Task: estimate the DFT-PBEsol result for cubic SrRuO3 (space group Pm-3m) (remark: doubtful).
Answer: net spin moment 0.32 Bohr magnetons per atom
When SrRuO3 (Pnma) is measured, the saturation moment per atom is 0.32 μB.

Q: What does AM05 give for FeCo<sub>3</sub> (space group #123) (+2% biaxial strain in the (100) plane, other dimensions held)?
A: The net spin moment is 1.91 Bohr magnetons per atom.

Q: What does LDA+U give for SbFeO<sub>3</sub> (space group #161) (+0.5% biaxial strain in the (0001) plane)?
A: The net spin moment is 0.00 Bohr magnetons per atom.

Task: estimate the DFT (LDA) result for VSnS<sub>2</sub>Se<sub>2</sub> (space group #156) (+1.5% biaxial strain in the (0001) plane).
Answer: net spin moment 0.17 Bohr magnetons per atom

Task: estimate the DFT-PBEsol result for LiMnBi<sub>2</sub> (space group #129) (remark: not the ground state).
Answer: net spin moment 0.83 Bohr magnetons per atom

Q: What does DFT (r2SCAN) give for GeNi<sub>4</sub>O<sub>7</sub> (space group #173)?
A: The net spin moment is 0.00 Bohr magnetons per atom.

Task: estimate the DFT-PBE result for CoCu<sub>2</sub>Al (space group #123) (on the lattice of RuCu2Al).
Answer: net spin moment 0.35 Bohr magnetons per atom

Task: estimate the mBJ result for AgCrSe2 (space group R3m) (spins alternating (0001) planes).
Answer: net spin moment 0.00 Bohr magnetons per atom
In experiments on AgCrSe2 (hexagonal delafossite-type, polar R3m), the saturation moment per atom is 0.7 μB (single crystal, in a saturating field, pulsed-field magnetization).

Task: estimate the DFT-PBE result for alpha-MnTe (space group #194).
Answer: net spin moment 0.00 Bohr magnetons per atom

Q: What does DFT (r2SCAN) give for TiNbO<sub>4</sub> (space group #166)?
A: The net spin moment is 0.17 Bohr magnetons per atom.

Task: estimate the LAK result for VAl<sub>3</sub>N (space group #221).
Answer: net spin moment 0.20 Bohr magnetons per atom

Q: What does hybrid DFT (HSE06) give for Nb3Cr2N5 (space group C2/m)?
A: The net spin moment is 0.50 Bohr magnetons per atom.